DFT results

Task: estimate the HSE06+D3(BJ) result for AgHSe (space group Aem2) (biaxially strained by +2% in the (100) plane) (remark: doubtful: it relaxed to a cell whose proportions differ from the given one's by over 8%; without LO-TO splitting).
Answer: maximum zone-center phonon frequency (no LO-TO splitting) 2353 cm^-1

Task: estimate the PET-OMat-S (machine-learned potential) result for CuInSnSe4 (space group I-4) (remark: without LO-TO splitting).
Answer: maximum zone-center phonon frequency (no LO-TO splitting) 214 cm^-1

Q: What does PBEsol give for ZnO (space group R3m) (remark: without LO-TO splitting)?
A: The maximum zone-center phonon frequency (no LO-TO splitting) is 538 cm^-1.
As measured, ZnO (P63mc) has a highest zone-centre phonon of 551.7 cm⁻¹ (single crystal, 10 K, inelastic neutron scattering).

Q: What does PBEsol give for In2GaN3 (space group P3m1) (remark: without LO-TO splitting)?
A: The maximum zone-center phonon frequency (no LO-TO splitting) is 655 cm^-1.

Task: estimate the PBEsol result for Sn3Ge5 (space group Pmm2) (remark: without LO-TO splitting).
Answer: maximum zone-center phonon frequency (no LO-TO splitting) 254 cm^-1

Task: estimate the PBEsol result for Sr2Ru4Ge2AsP (space group Amm2) (-2% biaxial strain in the (100) plane) (remark: without LO-TO splitting).
Answer: maximum zone-center phonon frequency (no LO-TO splitting) 390 cm^-1

Q: What does r²SCAN give for NiPtB2 (space group I-4m2) (at 4.5 GPa) (remark: without LO-TO splitting)?
A: The maximum zone-center phonon frequency (no LO-TO splitting) is 983 cm^-1.

Task: estimate the PBEsol result for A15 Mo3Ir (uniaxially strained by +2% along [111]) (remark: without LO-TO splitting).
Answer: maximum zone-center phonon frequency (no LO-TO splitting) 280 cm^-1

Q: What does MACE-MPA-0 (machine-learned potential) give for NaGaVO4 (space group I-4) (remark: without LO-TO splitting)?
A: The maximum zone-center phonon frequency (no LO-TO splitting) is 777 cm^-1.

Task: estimate the HSE06 result for SrCO3 (space group R3m) (+1% uniaxial strain along [1-100]) (remark: without LO-TO splitting).
Answer: maximum zone-center phonon frequency (no LO-TO splitting) 1484 cm^-1
Measurements on unstrained SrCO3 (Pnma) find a highest zone-centre phonon of 1546 cm⁻¹ (298 K, Raman spectroscopy).

Q: What does MACE-MPA-0 (machine-learned potential) give for Sc2SeTe (space group R-3m) (remark: without LO-TO splitting)?
A: The maximum zone-center phonon frequency (no LO-TO splitting) is 207 cm^-1.

Q: What does r²SCAN give for LiAgZnSiSe4 (space group I-4) (remark: without LO-TO splitting)?
A: The maximum zone-center phonon frequency (no LO-TO splitting) is 425 cm^-1.

Q: What does MACE-MPA-0 (machine-learned potential) give for YPt (space group P6_3/mmc) (remark: without LO-TO splitting)?
A: The maximum zone-center phonon frequency (no LO-TO splitting) is 151 cm^-1.

Q: What does MACE-MPA-0 (machine-learned potential) give for beta-MoB (biaxially strained by +0.8% in the (001) plane) (remark: without LO-TO splitting)?
A: The maximum zone-center phonon frequency (no LO-TO splitting) is 678 cm^-1.

Task: estimate the MACE-MPA-0 (machine-learned potential) result for MoCr7 (space group I4/mmm) (biaxially strained by -2% in the (001) plane) (remark: without LO-TO splitting).
Answer: maximum zone-center phonon frequency (no LO-TO splitting) 341 cm^-1

Q: What does r²SCAN give for AgBiF4 (space group I4_1/amd) (remark: without LO-TO splitting)?
A: The maximum zone-center phonon frequency (no LO-TO splitting) is 418 cm^-1.

Q: What does PET-MAD-S 1.6 (machine-learned potential) give for PtSi (space group Pm-3m) (cell parameters taken from RuSi) (remark: without LO-TO splitting)?
A: The maximum zone-center phonon frequency (no LO-TO splitting) is 248 cm^-1.

Q: What does PBEsol give for CdAgCu (space group I4mm) (remark: without LO-TO splitting)?
A: The maximum zone-center phonon frequency (no LO-TO splitting) is 166 cm^-1.

Task: estimate the PET-OMat-S (machine-learned potential) result for FeGa2Te4 (space group P-42m) (uniaxially strained by -2.4% along [001]) (remark: not the ground state; without LO-TO splitting).
Answer: maximum zone-center phonon frequency (no LO-TO splitting) 213 cm^-1

Q: What does PBEsol give for Ba3SrHf4O12 (space group Amm2) (+2.4% biaxial strain in the (001) plane) (remark: without LO-TO splitting)?
A: The maximum zone-center phonon frequency (no LO-TO splitting) is 790 cm^-1.

Task: estimate the PBEsol result for ZrGa2 (space group P6/mmm) (remark: without LO-TO splitting).
Answer: maximum zone-center phonon frequency (no LO-TO splitting) 300 cm^-1

Q: What does PET-OMat-S (machine-learned potential) give for Cu2ZnSiSe2Te2 (space group C2) (remark: without LO-TO splitting)?
A: The maximum zone-center phonon frequency (no LO-TO splitting) is 360 cm^-1.

Task: estimate the r²SCAN result for CsRbBi2S4 (space group C2) (+3.6% shear strain between [100] and [010]) (remark: without LO-TO splitting).
Answer: maximum zone-center phonon frequency (no LO-TO splitting) 306 cm^-1

Q: What does r²SCAN give for Sn5Si2C (space group P3m1) (remark: without LO-TO splitting)?
A: The maximum zone-center phonon frequency (no LO-TO splitting) is 688 cm^-1.

Task: estimate the N12 result for VAu (space group P4/nmm) (remark: doubtful; without LO-TO splitting).
Answer: maximum zone-center phonon frequency (no LO-TO splitting) 267 cm^-1

Task: estimate the MACE-MPA-0 (machine-learned potential) result for Rb6Au4BrCl (space group I4/mmm) (remark: without LO-TO splitting).
Answer: maximum zone-center phonon frequency (no LO-TO splitting) 96 cm^-1

Task: estimate the HSE06 result for PtS (space group P4_2/m) (biaxially strained by +0.75% in the (001) plane) (remark: without LO-TO splitting).
Answer: maximum zone-center phonon frequency (no LO-TO splitting) 449 cm^-1

Q: What does PET-OMAD-S (machine-learned potential) give for Ag2ZnGeTe4 (space group I-4) (remark: without LO-TO splitting)?
A: The maximum zone-center phonon frequency (no LO-TO splitting) is 211 cm^-1.

Task: estimate the GFN1-xTB (tight binding) result for Pb4SSe2Te (space group P4/mmm) (biaxially strained by -0.5% in the (001) plane) (remark: without LO-TO splitting).
Answer: maximum zone-center phonon frequency (no LO-TO splitting) 241 cm^-1

Task: estimate the r²SCAN result for TiPtSi (space group F-43m) (remark: without LO-TO splitting).
Answer: maximum zone-center phonon frequency (no LO-TO splitting) 295 cm^-1

Task: estimate the SevenNet-l3i5 (machine-learned potential) result for Ba2Ta2O7 (space group Imma) (cell parameters taken from Ba2Bi2O7) (remark: without LO-TO splitting).
Answer: maximum zone-center phonon frequency (no LO-TO splitting) 694 cm^-1

Task: estimate the GFN1-xTB (tight binding) result for WZrS2Se2 (space group P3m1) (+1.6% (0001) biaxial strain, out-of-plane dimension fixed) (remark: doubtful: it relaxed to a cell whose proportions differ from the given one's by over 8%; without LO-TO splitting).
Answer: maximum zone-center phonon frequency (no LO-TO splitting) 364 cm^-1